Calculated properties

A 2D slab of W<sub>2</sub>MoS<sub>4</sub>Se<sub>2</sub> was studied in PBEsol, where its unit-cell parameter a equals 3.186 Å, its lattice constant b equals 16.54 Å, its average nearest-neighbor distance equals 2.422 Å, its thickness excluding van der Waals radii equals 3.299 Å, its shortest Se–neighbor distance in the first coordination shell equals 2.513 Å and its maximum distance from Se to its first-shell neighbors equals 2.525 Å.

Ta<sub>2</sub>O<sub>5</sub> [Pmmn] (-1.5% uniaxial strain along [001]) was studied in PBE, where its effective mass of electrons equals 0.42 m_0.

Within PBE, NiAg [R-3m] is found to have a total magnetic moment per atom of 0.1 μB per atom.

Within r2SCAN+D3(BJ), tungstenite (WS<sub>2</sub>) [P6<sub>3</sub>/mmc] (-1.5% uniaxial strain along [11-20]) (remark: without LO-TO splitting) is found to have a top zone-centre optical mode of 447 cm-1. Experimentally, WS2 (P63/mmc) has a highest zone-centre phonon of 438 cm⁻¹ (at 300 K, by infrared reflectance, on a pressed pellet).

Within r2SCAN, cubic perovskite CdTiO<sub>3</sub> [Pm-3m] is found to have a calculated smallest direct gap of 1.303 eV. In experiments on CdTiO3 (Pnma), the band gap is 2.8 eV (powder, diffuse reflectance).

Within PET-MAD-S 1.6 (machine-learned potential), Ge<sub>4</sub>SSe<sub>3</sub> [P4/mmm] is found to have a lowest zone-center optical phonon frequency (negative if imaginary) of -148.8 cm-1.

BAs [P6<sub>3</sub>/mmc] (+3% biaxial strain in the (0001) plane, other dimensions held) was studied in rev-vdW-DF2, where its average nearest-neighbor distance equals 2.015 Å, its shortest B–neighbor distance in the first coordination shell equals 2.015 Å and its maximum distance from B to its first-shell neighbors equals 2.015 Å.

Within PBE, a 2D slab of CoNiBr<sub>4</sub> (+1.5% biaxial strain in its plane) is found to have a largest local spin magnetic moment μ<sub>spin</sub> of 2.418 μ_B.